First-principles data

Compound  Symmetry  Method  Result  lab value
LaTi4(PO4)6  P1  r2SCAN+U  phosphorus 3p occupation number per atom 1.0; mean energy of the filled phosphorus 3p states measured from the valence band edge -7.86 eV; oxygen 2p occupation number per atom 5.0; mean energy of the filled oxygen 2p states measured from the valence band edge -5.56 eV  -
ScPdAu4  C2/m  r²SCAN  Fermi-level density of states 0.42 per eV per atom  -
tetragonal Ag2MgSbSe4  I-4, tetragonal  r2SCAN+rVV10  Ag 4d PDOS at EF (states/eV/Ag atom) 0.13; Sb 5s PDOS at EF (states/eV/Sb atom) 0.64; Sb 5p PDOS at EF (states/eV/Sb atom) 0.032; Se 4p PDOS at EF (states/eV/Se atom) 0.66  -
rhombohedral CaMn4O8  R-3m, rhombohedral  r2SCAN+U  nearest-neighbour Mn–O distance 1.91 Å; nearest-neighbour Ca–O distance 2.36 Å  -
cubic Sr6Sn2ON  Fm-3m, cubic  r2SCAN+rVV10  elastic constant C11 83.3 GPa; elastic constant C12 32.4 GPa; elastic constant C44 38.9 GPa  -
monoclinic Zr2S3  P21/m, monoclinic  r²SCAN  worst-axis ρ0λ 199 ×10⁻¹⁶ Ω m²  -
monoclinic SrSn(PO4)2  C2/c, monoclinic  r²SCAN  average volume per atom 13.4 Å³/atom  volume 13.23 Å³/atom (293 K, diffraction)
monoclinic Sr2PtAmO6  P21/c, monoclinic  r²SCAN  absolute difference between majority- and minority-spin VBM energies 0.47 eV; spin splitting between the conduction band edges 1.58 eV  -
monoclinic C14H14CdN6O3S2  C2/c, monoclinic  r2SCAN+rVV10  average QTAIM charge of Cd 1.26 e; average QTAIM charge of C 0.45 e; average QTAIM charge of O -1.26 e; average QTAIM charge of N -1.35 e; average QTAIM charge of H 0.29 e; average QTAIM charge of S 0.14 e  -
orthorhombic HfTiNi  Cmcm, orthorhombic  r²SCAN  hafnium 5d occupation number per atom 3.3; band center ε_5d − EF of occupied Hf states -1.99 eV; titanium 3d occupation number per atom 2.9; band center ε_3d − EF of occupied Ti states -1.43 eV; nickel 3d occupation number per atom 8.8; band center ε_3d − EF of occupied Ni states -2.36 eV  -
monoclinic CrPaTe4  C2/m, monoclinic  r2SCAN+rVV10  in-plane me* 9.2 m_e; n-type DOS effective mass 14 m_e; effective conduction band density of states (300 K) 1.3e+21 cm^-3; CB1–CB2 separation within the CBM spin channel 0.00 eV; effective mass (holes) 1.2 m_e; in-plane hole effective mass m*h,∥ 1.5 m_e  -
orthorhombic BaSm2Te4  Pnma, orthorhombic  r2SCAN+rVV10  n-type DOS effective mass 0.54 m_e; effective conduction band density of states (300 K) 9.8e+18 cm^-3; energy separation to the next conduction band 0.20 eV; effective mass (holes) 0.55 m_e; valence-band density-of-states effective mass 0.87 m_e; valence band effective density of states Nv at 300 K 2e+19 cm^-3  -